DFT results

r²SCAN run on GaCuHf [P6₃/mmc, no. 194] finished: average volume per atom = 16.0 A^3/atom
r²SCAN run on AlCuSeS [Cc, no. 9] finished: average volume per atom = 19.9 A^3/atom
r²SCAN+U+rVV10 run on V₂Mg₅O₁₀ [P2₁/m, no. 11], spin polarization neglected finished: average volume per atom = 11.3 A^3/atom
r²SCAN+rVV10 run on Zn₅TeSe₄ [I4̄m2, no. 119] finished: average volume per atom = 23.6 A^3/atom
r²SCAN+U run on RhFeCa₂O₆ [P2₁/c, no. 14] finished: average volume per atom = 11.2 A^3/atom
r²SCAN run on Rh4SiAs3 [Pm] finished: average volume per atom = 15.1 A^3/atom
r²SCAN+D4 run on 1T-titanium ditelluride finished: average volume per atom = 27.7 A^3/atom; vs experimental value: volume 26.76 Å³/atom (diffraction)
r²SCAN run on Zr₄MgO₉ [C2/m, no. 12] finished: average volume per atom = 11.8 A^3/atom